When Ag4 B1 Cl1 N2 (P4/mmm) is calculated with MACE-MPA-0 (machine-learned potential) (remark: doubtful: the cell is unstable against strain in DFT), the elastic stiffness coefficient c11 is 111.1 GPa, the elastic stiffness coefficient c12 is 64.52 GPa, the elastic stiffness coefficient c13 is 53.06 GPa, the elastic stiffness coefficient c33 is 116.4 GPa and the elastic stiffness coefficient c44 is -6.88 GPa.

We ran DFT (LDA) on Pb4 S2 Se1 Te1 (Pm) (remark: without LO-TO splitting) and found that its highest optical phonon frequency at Γ is 219 cm-1.

We ran MACE-MPA-0 (machine-learned potential) on Ba1 Ca1 O6 Ti2 (I-42m) and found that its wavenumber of the lowest-lying optical phonon at the Brillouin zone centre (negative if imaginary) is -147.8 cm-1.

We ran DFT-PBE on Hf2 O8 Si1 Zr1 (Cm) (at p = 10 GPa) and found that its V/N is 11.5 Å³ per atom.

We ran DFT-HSE06 on Sc3InN4 (P4/mmm) and found that its theoretical E_g^dir is 1.341 eV.

When Co1 Mn1 Na2 O4 (I-4m2) is calculated with PET-OMat-S (machine-learned potential), the wavenumber of the lowest-lying optical phonon at the Brillouin zone centre (negative if imaginary) is -92.04 cm-1.

We ran DFT (LDA) on RuNbO4 (Cmmm) (+3.6% uniaxial strain along [100]) and found that its length of lattice vector a is 6.676 angstrom, its b-axis length is 6.624 angstrom, its lattice constant c is 2.964 angstrom, its calculated density is 6.536 g/cm^3, its mean nearest-neighbor separation is 1.988 angstrom and its d_min(Ru–first shell) is 1.982 angstrom.

We ran DFT-PBEsol on S (Pm-3m) and found that its bulk elastic modulus is 98 GPa. In experiments on S (Fddd), the bulk modulus is 7.8 GPa (298 K).

We ran DFT-PBE on Bi2 La1 Li1 (P4/nmm) (remark: doubtful) and found that its DOS within ~0.2 eV of E_F is 0.330 states/eV per atom.

We ran DFT (LDA) on Ge2 N4 Si1 (P21/m) (+2% (001) biaxial strain) and found that its theoretical E_gap is 2.79 eV.

We ran DFT-PBEsol on Sn2GeSeTe2 (P-3m1) (-0.8% biaxial strain in the (0001) plane) and found that its out-of-plane strain normal to (0001) is 0.862 %.

We ran DFT-PBEsol on Al1 H2 Sc1 Te2 (Pmm2) (at p = 16 GPa) and found that its V/N is 13.7 Å³ per atom.

We ran DFT-PBE on Hg1 Mg1 Se1 Te1 (P4/mmm) and found that its formation energy from the elements is -0.48 eV per atom.

We ran DFT-r2SCAN on Co1 Ir2 Ru3 (P-3m1) (remark: doubtful: it includes the strain energy of another functional's geometry) and found that its formation energy from the elements is 0.09 eV per atom.

We ran DFT-PBEsol on Al1 Ga1 O1 S5 Sc2 (Cm) and found that its wavenumber of the lowest-lying optical phonon at the Brillouin zone centre (negative if imaginary) is 77.35 cm-1.

We ran HSE06@PBE on Hf1 Mg2 O6 Si1 (R3) and found that its theoretical E_gap is 6.66 eV.

We ran DFT-PBEsol on K4 P2 Zn1 (C2221) ((001) biaxial strain, ε_∥ = +4.5%, ε_⊥ = 0) and found that its electron effective mass is 0.24 m0.

We ran DFT-PBEsol on Al5 As2 P3 (Cm) and found that its orientationally averaged effective hole mass (harmonic average) is 0.304 m0.

When As1 Ga1 In1 P1 (Cm) (-2% (010) biaxial strain) is calculated with DFT-PBEsol, the length of lattice vector a is 13.29 angstrom, the b-axis length is 4.134 angstrom, the lattice constant c is 6.919 angstrom, the calculated density is 5.152 g/cm^3, the mean nearest-neighbor separation is 2.413 angstrom and the d_min(Ga–first shell) is 2.329 angstrom.

We ran DFT (LDA) on t-Te and found that its V/N is 31.0 Å³ per atom. Measurements on it find a volume of 34.00 Å³/atom (diffraction).

We ran DFT-PBE on Bi1 K1 O6 Zr2 (P4/mmm) and found that its formation energy from the elements is -2.48 eV per atom.

We ran PET-OMAD-S (machine-learned potential) on Al3InN4 (I4/mmm) and found that its V/N is 9.5 Å³ per atom.

We ran DFT-PBEsol on Al1 N2 Sc1 (C2/m) ((010) biaxial strain, ε_∥ = +1.6%, ε_⊥ = 0) and found that its low-frequency dielectric constant is 55.4.

We ran HSE03 on Br2 Ni1 (P-3m1) (initially octahedrally coordinated, 1T) and found that its magnetic moment per atom is 0.67 Bohr magnetons per atom.

When Ba1 F4 Sr1 (P4/mmm) is calculated with PW91, the V/N is 18.5 Å³ per atom.

When Cd1 Hg1 Mg2 Te4 (Cm) (-0.75% (001) biaxial strain) is calculated with PBEsol+D3(BJ), the theoretical E_gap is 1.00 eV.

We ran PET-OMat-S (machine-learned potential) on K1 S2 Y1 (R-3m) (+1.5% [11-20] uniaxial strain) and found that its V/N is 26.4 Å³ per atom. Experimentally, unstrained K1 S2 Y1 (R-3m) has a volume of 25.54 Å³/atom (293 K, diffraction).

We ran mBJ on Al1 N5 Sc2 Y2 (C2/m) and found that its orientationally averaged effective hole mass (harmonic average) is 0.477 m0.

We ran DFT-PBE on Ti3AuC (Pm-3m) and found that its DOS within ~0.2 eV of E_F is 0.532 states/eV per atom, its G_H is 111.2 GPa, its Young's modulus (Voigt–Reuss–Hill average) is 274.2 GPa, its elastic stiffness coefficient c11 is 362.7 GPa, its elastic stiffness coefficient c12 is 75.29 GPa and its elastic stiffness coefficient c44 is 93.61 GPa.

When Zn6Te5S (P31m) is calculated with Stillinger-Weber (force field), the wavenumber of the lowest-lying optical phonon at the Brillouin zone centre (negative if imaginary) is 65.54 cm-1.

When 3R-MoS2 (R3m) (-3% biaxial strain in the (0001) plane) is calculated with PBE+D3(BJ), the out-of-plane strain normal to (0001) is 1.654 %.

We ran PET-OMat-S (machine-learned potential) on Ga3AlAs4 (I-42m) (+1% biaxial strain in the (100) plane) and found that its total energy per atom referenced to zero strain is 1.482 meV atom⁻¹ and its avg. in-plane stress (+ = tension) is 1.000 GPa.